Calculations on AgRh7 (R-3m) with SevenNet-l3i5 (machine-learned potential) yield a formation energy of 0.0 eV/atom.
Calculations on B11 TiAg (P4/nmm) with GGA-PBEsol yield a near-Fermi-level density of states (DOS, window half-width ≈ 0.2 eV) of 0.571 states/eV per atom, a Hill-averaged shear modulus G_H of 47.07 GPa, a Hill-averaged Young's modulus of 125.1 GPa, a stiffness matrix element C11 of 217.9 GPa, a stiffness matrix element C12 of 47.71 GPa and a stiffness matrix element C13 of 100.7 GPa.
With r²SCAN, we obtain for hexagonal CrIr₅ (P6̄2m) a near-Fermi-level density of states (DOS, window half-width ≈ 0.2 eV) of 0.803 states/eV per atom.
With r²SCAN+D3(BJ), we obtain for triclinic C₁₂H₂₄N₂Te₂ (P1̄) an atomic volume of 10 Å^3/atom.
With r²SCAN+rVV10, we obtain for monoclinic SrGe₂I₆ (C2/m) ((001) in-plane biaxial strain of +1%) a distance from I to its farthest first-shell neighbor of 3.280 Å and a lattice strain perpendicular to the (001) planes of -0.987 %.
Calculations on monoclinic InAl₂AsSb₂ (Cm) with GGA-PBEsol yield an atomic volume of 29 Å^3/atom.
With vdW-DF-cx, we obtain for rhombohedral tin disulfide (R3̄m) a stiffness matrix element C33 of 32.54 GPa, a stiffness matrix element C44 of 12.31 GPa and a ν (Hill average) of 0.230.
Calculations on rhombohedral Al₇PAs₄Sb₂ (R3m) with r²SCAN+D3(BJ)-ATM yield an electron band mass of 0.35 mₑ.
Experiment gives Ti3Au (A15, Pm-3n) a band gap of 0 eV (a metal, no gap). With r²SCAN, we obtain for tetragonal Ti₃Au (P4/mmm) a computed E_gap of 0.0 eV.
Calculations on BiAs3Te6 (P21/m) with r²SCAN yield a computed E_gap of 0.4 eV.
With GGA-PBEsol, we obtain for tetragonal Ti₅Pt₄Al (P4/mmm) a near-Fermi-level density of states (DOS, window half-width ≈ 0.2 eV) of 1.120 states/eV per atom.
In experiments on PS (C2/c), the volume is 23.57 Å³/atom (diffraction). With rVV10, we obtain for trigonal PS (P3̄m1) an atomic volume of 19 Å^3/atom.